DFT results

| compound | space group | case | theory | remark | result | observed |
|---|---|---|---|---|---|---|
| alpha-PbO | P4/nmm | - | optB86b-vdW | - | calculated widest DOS gap near the Fermi level EF 1.216 eV; calculated energy gap between occupied and unoccupied states 1.216 eV | band gap 1.94 eV (an indirect gap, at 300 K, by optical absorption, on a single crystal) |
| Ge2Si13C | Cm | - | HSE06 hybrid DFT | - | calculated widest DOS gap near the Fermi level EF 0.536 eV; calculated energy gap between occupied and unoccupied states 0.536 eV | - |
| Hg3MgS4 | P-43m | substitutional Cl on the S site, substituted fraction x = 1/32 | TASK | - | calculated widest DOS gap near the Fermi level EF 1.466 eV; calculated energy gap between occupied and unoccupied states 0.000 eV | - |
| Fe3NbLi4O12 | P2 | neutral antisite Fe on the Li sublattice (site 4 of 4), 40-atom supercell | HSE06 hybrid DFT | not the ground state | calculated widest DOS gap near the Fermi level EF 0.601 eV; calculated energy gap between occupied and unoccupied states 0.601 eV; total spin moment ms of the cell 23 Bohr magnetons; maximum local spin moment 4.074 Bohr magnetons | - |
| Ta2O5 | Cmmm | - | HSE06 hybrid DFT | - | calculated widest DOS gap near the Fermi level EF 3.591 eV; calculated energy gap between occupied and unoccupied states 3.591 eV | Ta2O5 (phase not stated): band gap 4.0 eV (n-type) |
| Ga3Al4N7 | R3m | P substituting for N (site 7 of 7), 3.57% P | DFT (PBEsol) | - | calculated widest DOS gap near the Fermi level EF 1.201 eV; calculated energy gap between occupied and unoccupied states 1.201 eV | - |
| SnPbSr2O6 | P2_1/c | neutral vacant O site (site 1 of 3), 40-atom supercell | HSE06 hybrid DFT | - | calculated widest DOS gap near the Fermi level EF 1.804 eV; calculated energy gap between occupied and unoccupied states 1.804 eV | - |
| chalcopyrite-type zinc tin antimonide | - | substitutional vanadium on the Sn site, substituted fraction x = 1/8 | AK13 | doubtful: the moment doesn't fit the electron count, so bands are partly filled on this k-mesh | calculated widest DOS gap near the Fermi level EF 0.496 eV; calculated energy gap between occupied and unoccupied states 0.000 eV | undoped ZnSnSb2 (I-42d): band gap 0.4 eV |
| RhYSr3O6 | R-3c | substitutional Ir on the Rh site, substituted fraction x = 1/4 | DSH | - | calculated widest DOS gap near the Fermi level EF 5.236 eV; calculated energy gap between occupied and unoccupied states 5.236 eV | - |
| disilicon dinitride oxide | Cmc2_1 | - | LAK | - | calculated widest DOS gap near the Fermi level EF 5.641 eV; calculated energy gap between occupied and unoccupied states 5.641 eV | - |
| InAlI4 | P21/m | neutral In interstitial, 24-atom cell | TASK | - | calculated widest DOS gap near the Fermi level EF 3.031 eV; calculated energy gap between occupied and unoccupied states 0.000 eV | - |
| MgIn2O4 | Imma | Ag substituting for Mg, 1 in 4 | HSE06 hybrid DFT | doubtful | calculated widest DOS gap near the Fermi level EF 1.396 eV | - |
| hafnium pyrovanadate | Pa-3 | substitutional Zr on the Hf site, substituted fraction x = 1/4 | DD-RSH-CAM | - | calculated widest DOS gap near the Fermi level EF 5.837 eV; calculated energy gap between occupied and unoccupied states 5.837 eV | - |
| Zn3NaKO4 | Cm | neutral vacant Zn site (site 3 of 3), 27-atom supercell | DD-r2SCANH | doubtful | calculated widest DOS gap near the Fermi level EF 1.568 eV | - |
| NbMnLaBaO6 | P1 | neutral vacant O site (site 1 of 6), 30-atom supercell | DD-RSH-CAM | not the ground state | calculated widest DOS gap near the Fermi level EF 1.849 eV; calculated energy gap between occupied and unoccupied states 1.849 eV; total spin moment ms of the cell 13 Bohr magnetons; maximum local spin moment 4.476 Bohr magnetons | - |
| HgCdSe2 | P3m1 | neutral antisite Cd on the Hg sublattice (site 2 of 3), 36-atom supercell | LC-ωPBE+SOC | - | calculated widest DOS gap near the Fermi level EF 4.819 eV; calculated energy gap between occupied and unoccupied states 4.819 eV | - |
| SnSi4C | P3m1 | substitutional B on the C site, substituted fraction x = 1/4 | mBJ | - | calculated widest DOS gap near the Fermi level EF 0.559 eV; calculated energy gap between occupied and unoccupied states 0.000 eV | - |
| pyrite-type GeN2 | Pa-3 | Ni substituting for N, 1 in 16 | HSE06 hybrid DFT | - | calculated widest DOS gap near the Fermi level EF 1.807 eV; calculated energy gap between occupied and unoccupied states 1.807 eV; total spin moment ms of the cell 1 Bohr magnetons; maximum local spin moment 0.523 Bohr magnetons | - |
| K2Na3AuO4 | C2/m | neutral K interstitial, 30-atom cell | HSE06 hybrid DFT | - | calculated widest DOS gap near the Fermi level EF 1.683 eV; calculated energy gap between occupied and unoccupied states 1.329 eV; total spin moment ms of the cell 1 Bohr magnetons; maximum local spin moment 0.440 Bohr magnetons | - |
| Hg2Cd2PbSe5 | P1 | - | HSE06 hybrid DFT | - | calculated widest DOS gap near the Fermi level EF 1.434 eV; calculated energy gap between occupied and unoccupied states 1.434 eV | - |
| GaIn5P3As3 | Pmm2 | - | HSE06 hybrid DFT | - | calculated widest DOS gap near the Fermi level EF 0.872 eV; calculated energy gap between occupied and unoccupied states 0.872 eV | - |
| rutile titania | - | substitutional Se on the O site, substituted fraction x = 1/32 | HISS | - | calculated widest DOS gap near the Fermi level EF 3.015 eV; calculated energy gap between occupied and unoccupied states 3.015 eV | undoped TiO2 (rutile, P42/mnm): band gap 3.0 eV (direct) |
| AuCa2O2Br | R-3m | neutral antisite Au on the Br sublattice, 24-atom supercell | DD-r2SCANH | - | calculated widest DOS gap near the Fermi level EF 4.678 eV; calculated energy gap between occupied and unoccupied states 4.678 eV | - |
| Rb2PdF2Cl2 | Cmmm | - | RS-DDH | - | calculated widest DOS gap near the Fermi level EF 5.527 eV; calculated energy gap between occupied and unoccupied states 5.527 eV | - |
| AgAlS2 | P3m1 | - | DFT-LDA | - | calculated widest DOS gap near the Fermi level EF 1.690 eV; calculated energy gap between occupied and unoccupied states 1.690 eV | AgAlS2 (chalcopyrite, I-42d): band gap 3.13 eV |
| ZnCd2Mg2S5 | Cm | substitutional Ga on the Cd site (site 1 of 2), Ga doping level: 25% | DFT (PBEsol) | - | calculated widest DOS gap near the Fermi level EF 1.741 eV; calculated energy gap between occupied and unoccupied states 0.000 eV | - |
| Sn2Hf3S2Se8 | P-3m1 | - | CAM-B3LYP | - | calculated widest DOS gap near the Fermi level EF 3.292 eV; calculated energy gap between occupied and unoccupied states 3.292 eV | - |
| GaLaOS2 | Pbcm | - | r2SCAN meta-GGA | - | calculated widest DOS gap near the Fermi level EF 2.330 eV; calculated energy gap between occupied and unoccupied states 2.330 eV | band gap 3.0 eV (diffuse reflectance) |
| CdCuAgSiS4 | I-4 | substitutional Au on the Cd site, substituted fraction x = 1/4 | DFT (PBEsol) | - | calculated widest DOS gap near the Fermi level EF 0.819 eV; calculated energy gap between occupied and unoccupied states 0.000 eV | - |
| HgCuAgGeSe4 | I-4 | - | HSE06 hybrid DFT | - | calculated widest DOS gap near the Fermi level EF 0.398 eV; calculated energy gap between occupied and unoccupied states 0.398 eV | - |
| Sc2In3GaN6 | P3m1 | - | HSE06 hybrid DFT | - | calculated widest DOS gap near the Fermi level EF 2.537 eV; calculated energy gap between occupied and unoccupied states 2.537 eV | - |
| gamma-lead tetragermanate | - | - | DD-RSH-CAM | - | calculated widest DOS gap near the Fermi level EF 6.473 eV; calculated energy gap between occupied and unoccupied states 6.473 eV | - |